Crystal; Space group; Case; Theory; Remark; Result; experiment
thiourea (thiocarbamide); Pnma, orthorhombic; +1.2% strain applied along the [001] axis; HSE06+D3; -; calculated minimum direct energy gap 4.638 eV; -
W₃CrO₁₂; Cm, monoclinic; -; HSE06; -; calculated minimum direct energy gap 2.296 eV; -
ilmenite-type calcium metastannate; -; -; BEEF-vdW; -; calculated minimum direct energy gap 3.559 eV; -
C₁₇H₁₅NO₄; P1, triclinic; external pressure of 3 GPa; r2SCAN+D4; -; calculated minimum direct energy gap 2.493 eV; -
Mg2Pb3S3Se2; Imm2; at 6 GPa; r2SCAN; -; calculated minimum direct energy gap 0.853 eV; -
ZnGaAlO₄; I4̄, tetragonal; -; HSE06@PBE; -; calculated minimum direct energy gap 4.710 eV; -
barium zirconium oxide; I4/mcm, tetragonal; -; DD-r2SCANH; -; "calculated minimum direct energy gap 5.555 eV; median optical excitation energy 10.76 eV"; BaZrO3 (cubic perovskite, Pm-3m): smallest direct gap 4.89 eV (UV-visible transmittance)
SnSSe; P6₃mc, hexagonal; +3% biaxial strain parallel to (0001), zero out-of-plane strain; HSE06; -; calculated minimum direct energy gap 1.570 eV; -
GeSc₄Se₇; P3̄m1, trigonal; +2.25% strain applied along the [112̄0] axis; MGGAC; -; calculated minimum direct energy gap 1.855 eV; -
Ga₄SiC₄; P6₃mc, hexagonal; -; HSE06; -; calculated minimum direct energy gap 2.869 eV; -
La2CAt2; P-3m1; -; rev-vdW-DF2; -; calculated minimum direct energy gap 0.311 eV; -
sulfuryl dichloride; Fdd2, orthorhombic; external pressure of 1 GPa; LDA; -; calculated minimum direct energy gap 4.061 eV; -
La₇YO₁₂; Pm, monoclinic; -1.6% biaxial strain parallel to (001); HSE06; -; "calculated minimum direct energy gap 4.028 eV; elastic strain energy 5.746 meV atom⁻¹; direction-averaged in-plane stress σip (positive for tension) -3.606 GPa"; -
B20 RuGe; -; -; r2SCAN0; doubtful; calculated minimum direct energy gap 1.466 eV; band gap 0.15 eV (B20 cubic, ceramic, electrical resistivity)
Ti₂SiGeO₈; I4̄m2, tetragonal; in the Hf₂SiGeO₈ lattice; DSH; -; calculated minimum direct energy gap 4.758 eV; -
SiGeS4; I-4; -2% biaxial strain in the (100) plane; HSE06; -; "calculated minimum direct energy gap 3.897 eV; elastic strain energy 4.501 meV atom⁻¹; direction-averaged in-plane stress σip (positive for tension) -1.474 GPa"; -
KInBr3; R-3; on the lattice of KInCl3; PBEsol; -; calculated minimum direct energy gap 1.040 eV; -
CaSrTi₂O₆; I4̄2m, tetragonal; external pressure of 4 GPa; BEEF-vdW; -; calculated minimum direct energy gap 2.220 eV; -
CaTiF6; R-3m; -; M06-SX; -; calculated minimum direct energy gap 7.478 eV; -
C₁₈H₁₈Br₂N₂O₂; P1̄, triclinic; external pressure of 2 GPa; sX-LDA; -; "calculated minimum direct energy gap 3.889 eV; hole effective mass (harmonic mean over directions) 1.978 m₀"; -
Al₅AsSb₄; I4̄, tetragonal; -; evGW0@r2SCAN; -; calculated minimum direct energy gap 2.319 eV; -
Cd₄GeSiO₈; P2/m, monoclinic; +1.6% biaxial strain parallel to (010); evGW0@r2SCAN; -; calculated minimum direct energy gap 1.939 eV; -
KTlZn2P2; P-3m1; on the lattice of RbTlZn2P2; HSE06; -; calculated minimum direct energy gap 1.691 eV; -
C₂H₅N₃O₃; Cc, monoclinic; external pressure of 3 GPa; HSE06+D3(BJ); -; calculated minimum direct energy gap 4.655 eV; -
C₆H₁₀F₆N₂Si; P2/c, monoclinic; -; HSE06+D3; -; calculated minimum direct energy gap 5.595 eV; -
Ag₂ClI; P3m1, trigonal; +1% strain applied along the [112̄0] axis; HSE06; -; calculated minimum direct energy gap 1.649 eV; -
RbKSrCr₂O₈; R3m, rhombohedral; -; HSE06; -; calculated minimum direct energy gap 4.664 eV; -
willemite-II trisilicon tetranitride; -; +1.5% biaxial strain parallel to (001); r2SCAN; -; calculated minimum direct energy gap 4.809 eV; unstrained Si3N4 (γ, spinel, Fd-3m): band gap 5.05 eV (direct)
SiC2N4; Pn-3m; +1.2% biaxial strain in the (111) plane; DD-PBE0; doubtful: the step to a band edge, which was taken from another method's bands, may not hold here; calculated minimum direct energy gap 7.279 eV; -
PbZrO3; R-3; -; PBEsol; -; calculated minimum direct energy gap 3.388 eV; -
Sr₂TaNO₃; Immm, orthorhombic; +3% biaxial strain parallel to (001); N12; -; calculated minimum direct energy gap 0.733 eV; -
Sc3Ga2N5; I-4m2; -3.6% biaxial strain in the (001) plane; r2SCAN; -; calculated minimum direct energy gap 2.100 eV; -